Computed values

formula; symmetry; system; theory; cell volume per atom [Å³/atom]; experimental value
BO4Ta; #216; -; DFT-HSE06; 18.2; BO4Ta (I41/amd): volume = 8.82 Å³/atom (diffraction)
WGe2; I4/mmm; -; SevenNet-l3i5 (machine-learned potential); 15.4; -
NbW; #227; -; MS0; 16.5; -
LiAgSc2Se3Te; P1; -; DFT-PBEsol; 27.5; -
S7SeSnW3; #156; -; BEEF-vdW; 21.1; -
AgAt4In; #82; -; DFT-PBEsol; 42.4; -
Al2AsIn3Sb4; #160; -; r2SCAN+rVV10; 31.0; -
GeMoSi3V; #8; (100) in-plane biaxial strain of +1.5%; DFT-r2SCAN; 13.8; -
ScAuTe3; Cmc21; -; r2SCAN+rVV10; 27.7; -
lithium fluorosulfate; #12; (001) in-plane biaxial strain of -0.75%; HSE06+D3(BJ); 12.5; unstrained LiSO3F (C2/m): volume = 13.50 Å³/atom (diffraction)
BaCaSi4; #20; -; DFT-PBEsol; 22.8; -
Mo2SSe2Te; #6; (001) in-plane biaxial strain of -2%; HSE06+D3; 20.1; -
TaRuCo; P63/mmc; at 9 GPa; r2SCAN+rVV10; 13.1; -
SrIrIn2; Cmcm; -; DFT (LDA); 22.6; -
LaS2Y; #123; -; DFT-PBEsol; 22.5; -
AgBa4; #221; -; r2SCAN+D3(BJ)-ATM; 58.0; -
BaC2Ru2; #139; -; DFT-r2SCAN; 16.4; -
Pd2PtSc; #123; at 10 GPa; mBEEF; 14.7; -
AgAsCl6K; #5; -; TM; 27.9; -
Be2HgS4Zn; #111; -; r2SCANh; 18.2; -
ScCuSnS3; Cmc21; -; r2SCAN+rVV10; 19.9; -
Pb3SeSn2Te4; #166; -; DFT-r2SCAN; 32.7; -
CaYS2; P63/mmc; -; DFT-r2SCAN; 22.1; -
zircon-type yttrium vanadate; -; -; DFT-PBEsol; 13.2; volume = 13.28 Å³/atom (diffraction)